Calculated properties

Within DFT-PBEsol, Al5As2Sb3 [I-4m2] (+1% biaxial strain in the (001) plane) is found to have an ε⊥ (normal to the (001) plane) of -1.036 %.

Within DFT-PBE, Ba2CoNiSe4 [P4mm, #99] is found to have a ΔEf of -1.11 eV atom⁻¹.

trigonal Se [P3221] (+0.8% biaxial strain in the (10-10) plane) was studied in PBE+D3(BJ) (remark: without LO-TO splitting), where its top zone-centre optical mode equals 201 1/cm. As measured, unstrained Se (trigonal selenium, P3121) has a highest zone-centre phonon of 237 cm⁻¹ (single crystal, A1, Raman).

In2SbBi [P4mm] (+1.5% biaxial strain in the (001) plane) was studied in PBE+D3(BJ), where its volume equals 28.7 Å³/atom.

beta-LaSc3B4O12 [R32, #155] was studied in DFT-PBEsol, where its theoretical band gap equals 4.41 eV.

KFe2S6 [Fd-3m, #227] (on the lattice of KOs2S6) was studied in PW91, where its N(E) within ~0.4 eV of EF equals 0.927 states/eV per atom, its spin polarization ratio near the Fermi energy equals -30.65 % and its maximum site-projected spin moment equals 1.988 Bohr magnetons.

Within DFT-PBEsol, TiO2 [P6422, #181] (-1% biaxial strain in the (0001) plane) is found to have an electron band mass of 1.16 mₑ. Measurements on unstrained TiO2 (anatase, I41/amd) find an electron mass of 1 m_e (approximate).

Li4SrSe2Br2 [P4/mmm, #123] was studied in PET-OMAD-S (machine-learned potential), where its bulk modulus equals 25 GPa.

RuO4 [C2/c] (+1.5% biaxial strain in the (100) plane) was studied in r2SCAN+D3(BJ), where its energy difference ΔE with respect to the unstrained lattice equals 0.155 meV per atom and its half-trace of the in-plane stress tensor (compression negative) equals 0.423 GPa.

AlBAs2 [P-6m2] was studied in DFT (LDA) (remark: without LO-TO splitting), where its top zone-centre optical mode equals 580 1/cm.

Within PBE0@PBE, ordered BiTa0.5Nb0.5O4 [Pm, #6] (+1.5% uniaxial strain along [100]) is found to have a theoretical band gap of 4.19 eV.

Within DFT-r2SCAN, a two-dimensional (2D) nanosheet of AgP2BiS6 (on the lattice of AgP2BiSe6) (remark: doubtful: a control may not isolate what it is meant to, or may not be quite as described) is found to have an EA of 4.36 eV.

Within PET-OMat-S (machine-learned potential), Ta2WRu [P4/mmm, #123] (-3% uniaxial strain along [110]) (remark: without LO-TO splitting) is found to have a top zone-centre optical mode of 203 1/cm.

rutile IrO2 (at 4 GPa) was studied in PET-MAD-S 1.6 (machine-learned potential), where its volume equals 10.5 Å³/atom. When IrO2 (P42/mnm) at ambient pressure is measured, the volume is 10.68 Å³/atom (diffraction).

CaCdCo4O8 [F-43m] (at 5 GPa) was studied in DFT-HSE06, where its theoretical minimum direct energy gap equals 3.746 eV.

Within PET-OMAD-S (machine-learned potential), TiMoN2 [R-3m, #166] is found to have a GH of 117.7 GPa, an isotropic Young's modulus in the Voigt–Reuss–Hill (VRH) scheme of 311.7 GPa, a stiffness matrix element C11 of 440.5 GPa, a stiffness matrix element C12 of 200.8 GPa, a stiffness matrix element C13 of 249.6 GPa and a stiffness matrix element C33 of 381.3 GPa.